DFT results

crystal	space group	case	theory	remark	result	lab value
Si3CO8	C2	ε_biax = +0.75% in the (001) plane	PBEsol	-	average electron effective mass 0.53 m₀	-
LaScBr4Cl2	Pm	+1.5% axial strain along [001] at fixed cross-section	LDA	doubtful	harmonic mean of the directional hole effective masses 3.552 m₀	-
Mg2Pb	P-3m1	-	PET-MAD-S 1.6 (machine-learned potential)	-	ΔH_f -0.02 eV atom⁻¹	Mg2Pb (antifluorite, Fm-3m): formation enthalpy -52.72 kJ/mol (300 K)
BaSrTi2O6	P4/mmm	[001] axis strained uniaxially by -1%	PBE	-	volume 12.5 Å³ per atom	-
Bi2FeAlO6	R3	ε_biax = +2% in the (0001) plane	r2SCAN	not the ground state; doubtful: two programs disagree under PBEsol	average electron effective mass 2.53 m₀	-
Si3C5	P-43m	ε_biax = -2.25% in the (001) plane	r2SCAN	-	strain energy per atom 16.71 meV per atom; direction-averaged in-plane stress σ_ip (positive for tension) -13.34 GPa	-
BiSb3Se6	-	2D sheet	PBEsol	doubtful	harmonic mean of the directional hole effective masses 1.366 m₀	-
ScGaAl2S6	R3	-	MACE-MPA-0 (machine-learned potential)	-	volume 18.7 Å³ per atom	-
HfSi5Ge5C	Cm	-	revPBE	-	ΔH_f 0.10 eV atom⁻¹	-
orthorhombic SiS2	-	-	r2SCAN+D4	-	lowest optical phonon frequency at Γ (imaginary shown as negative) 77.11 cm⁻¹; one-third of the trace of the high-frequency dielectric tensor 3.869; long-wavelength refractive index n_∞ averaged over polarisation directions 1.967	-
Ru4PdNi3Si4	Pm	-	PBEsol	-	D(E) averaged from about 0.4 eV below to about 0.4 eV above E_F 0.716 states/eV per atom	-
TaAl	P4/mmm	-	r2SCAN	-	elastic stiffness coefficient c44 120.4 GPa; G_VRH 48.93 GPa; VRH Young's modulus 133.7 GPa; ν (Hill average) 0.366; longitudinal acoustic velocity (polycrystalline average) 4.723 km/s; transverse elastic wave velocity in the polycrystal 2.171 km/s	-
AgYSe2	P3m1	-	PBE	-	volume 28.3 Å³ per atom	-
SnSi	Pmma	-	LAK	-	D(E) averaged from about 0.2 eV below to about 0.2 eV above E_F 0.075 states/eV per atom	-
MgGa2S2Se2	C2	ε_biax = +1.5% in the (001) plane	PBEsol	-	average electron effective mass 0.21 m₀	-
CuAl2O4 spinel	-	-	PBE	-	crystallographic density D_x 4.425 g/cm³; mean distance to the closest neighbouring atom 1.936 Å; a-axis lattice constant 8.168 Å; mean distance d_avg of the 4 nearest atoms from the Cu site 1.976 Å	density 4.6 g/cm³ (spinel, X-ray density), a = 8.09 Å (H1_1 (spinel type), diffraction)
orthorhombic NaBF4	-	ε_biax = +0.5% in the (100) plane	HSE06@PBE	-	calculated smallest valence-to-conduction band gap at the same k-point 10.52 eV	-
LiAlS2	P3m1	-	PET-OMat-S (machine-learned potential)	without LO-TO splitting	top zone-centre optical mode 554 cm⁻¹	-
chalcopyrite CdSnAs2	I-42d	-	SevenNet-l3i5+D3(BJ) (machine-learned potential)	-	ΔH_f -0.09 eV atom⁻¹	formation enthalpy -60.7 kJ/mol
CrTe2	-	2D sheet, +2% in-plane uniaxial strain perpendicular to the shortest lattice vector	PBEsol	-	electron work function 5.10 eV	-
Ga2YB3N6	P3m1	-	PBE	-	ΔH_f -0.33 eV atom⁻¹	-
Heusler MnNi2Ge	-	[001] axis strained uniaxially by -1.5%	PET-OMat-S (machine-learned potential)	-	volume 12.1 Å³ per atom	-
GaN	P63/mmc	-	PET-OMAD-S (machine-learned potential)	-	energy difference ΔE with respect to the zincblende phase 565.7 meV per atom	-
Pb2ZrTiO6	P4/mmm	optimized from a Cmmm geometry	LDA	doubtful: it includes the strain energy of another functional's geometry	ΔH_f -2.66 eV atom⁻¹	-
Ta3CB2	Amm2	-	r2SCAN	-	crystallographic density D_x 13.24 g/cm³; mean distance to the closest neighbouring atom 1.969 Å; a-axis lattice constant 6.593 Å; b-axis lattice constant 7.745 Å; c 5.661 Å; mean distance d_avg of the 5 nearest atoms from the B site 2.123 Å	-
Cu2CdTiTe4	I-42m	-	PBE	-	harmonic mean of the directional hole effective masses 0.467 m₀	-
Fe4Co	Fmmm	+2.25% shear strain between [100] and [010]	PBEsol	-	magnetic moment per atom 2.19 μB per atom	-
ZrS2	-	sheet, +2% biaxial strain in its plane	LDA	without LO-TO splitting	top zone-centre optical mode 334 cm⁻¹	-
MoSSe	P-3m1	ε_biax = -3% in the (0001) plane	HSE06@PBE	-	calculated E_gap 1.12 eV	MoSSe (P3m1): band gap 1.96 eV (film, 1 layer, 13 K, scanning tunnelling spectroscopy)
Ba2HfZrO6	P4/mmm	-	PBEsol	-	ε(0) 53.7	-
HfZrNbN3	P-3m1	-	PBE	-	volume 11.5 Å³ per atom	-
SiGe5N8	Pm	ε_biax = -3% in the (001) plane	HSE06@PBE	-	calculated E_gap 4.26 eV	-